First-principles data

Compound	Space group	System	measured	Method	Remark	Result
ZnPb4TeSe4	I4/m, #87	-	-	DFT (LDA)	doubtful: the gap is so narrow that the bands may be crossed or inverted	calculated minimum direct energy gap 0.920 eV
CaWO4 (calcium tungsten oxide)	P2/c, #13	-	-	DFT (LDA)	-	calculated minimum direct energy gap 3.498 eV
2H-CuYO2	P6_3/mmc, #194	[11-20]–[1-100] shear strain: +2.4%	-	GLLB-SC	-	calculated minimum direct energy gap 4.935 eV
Ba2ZrTiO6 (barium zirconium titanium oxide)	Fm-3m, #225	-	-	AM05	-	calculated minimum direct energy gap 2.274 eV
MgIn2SnAs4 (magnesium indium tin arsenide)	I-42m, #121	at a pressure of 2 GPa	-	DFT-PBEsol	-	calculated minimum direct energy gap 0.284 eV
Na2PdC2 (sodium palladium carbide)	P-3m1, #164	-3.6% strain along the [0001] axis, no transverse cell relaxation	unstrained Na2PdC2 (P-3m1): smallest direct gap = 2.09 eV (powder, diffuse reflectance)	DFT-r2SCAN	-	calculated minimum direct energy gap 0.832 eV
h-BN	-	[1-100]–[0001] shear strain: +1.5%	BN (hexagonal (layered), P63/mmc): smallest direct gap = 6.42 eV (film, 300 K, photocurrent excitation spectroscopy)	rVV10	-	calculated minimum direct energy gap 4.535 eV
HfSnS4 (hafnium tin sulfide)	I-4, #82	-	-	B1WC	-	calculated minimum direct energy gap 2.717 eV
K6OPo2	P-3m1, #164	-	-	r2SCAN+D3(BJ)-ATM	-	calculated minimum direct energy gap 1.680 eV
Al2BP3	P3m1, #156	ε_[0001] = +3%, uniaxial	-	DD-RSH-CAM	-	calculated minimum direct energy gap 2.071 eV
Zn4SnSSe4	R3m, #160	-	-	DFT (LDA)	doubtful: the gap is so narrow that the bands may be crossed or inverted	calculated minimum direct energy gap 0.706 eV
Sc2AlN3 (scandium aluminum nitride)	Immm, #71	ε_[010] = +2.4%, uniaxial	-	DFT-HSE06	-	calculated minimum direct energy gap 2.933 eV; strain energy 5.126 meV atom⁻¹; uniaxial tensile stress (negative in compression) 6.472 GPa